We ran GGA-PBEsol on ε-bismuth oxide (-3% (100) biaxial strain) (remark: without LO-TO splitting) and found that its highest-frequency Γ mode without LO–TO splitting is 595 cm⁻¹. We ran PET-OMat-S (machine-learned potential) on the Ti-Pd-Pt compound Ti<sub>6</sub>PdPt [Pm-3, #200] (+2.25% (110) biaxial strain) (remark: without LO-TO splitting) and found that its highest-frequency Γ mode without LO–TO splitting is 314 cm⁻¹. When LaAgMgCd4 [P4/mmm] is calculated with PET-OMAD-S (machine-learned potential) (remark: without LO-TO splitting), the highest-frequency Γ mode without LO–TO splitting is 183 cm⁻¹. We ran HSE on BaCaIrAgN [Imma] (remark: without LO-TO splitting) and found that its highest-frequency Γ mode without LO–TO splitting is 828 cm⁻¹. When the Ba-Zn-Ga compound BaZnGa [C2/m, #12] is calculated with PET-OMat-S (machine-learned potential) (remark: without LO-TO splitting), the highest-frequency Γ mode without LO–TO splitting is 154 cm⁻¹. We ran r²SCAN on In5GaP5As [P3m1] (-2% biaxial strain in the (11-20) plane) (remark: without LO-TO splitting) and found that its highest-frequency Γ mode without LO–TO splitting is 375 cm⁻¹. When MoS2 (P63/mmc) at ambient pressure is measured, the highest zone-centre phonon is 470 cm⁻¹ (300 K, infrared reflectivity). We ran vdW-DF-cx on 3R-molybdenum disulfide [R3m, #160] (at a pressure of 4 GPa) (remark: without LO-TO splitting) and found that its highest-frequency Γ mode without LO–TO splitting is 471 cm⁻¹. We ran GGA-PBEsol on manganese vanadium fluoride (MnVF<sub>6</sub>) [R-3, #148] (remark: without LO-TO splitting) and found that its highest-frequency Γ mode without LO–TO splitting is 514 cm⁻¹.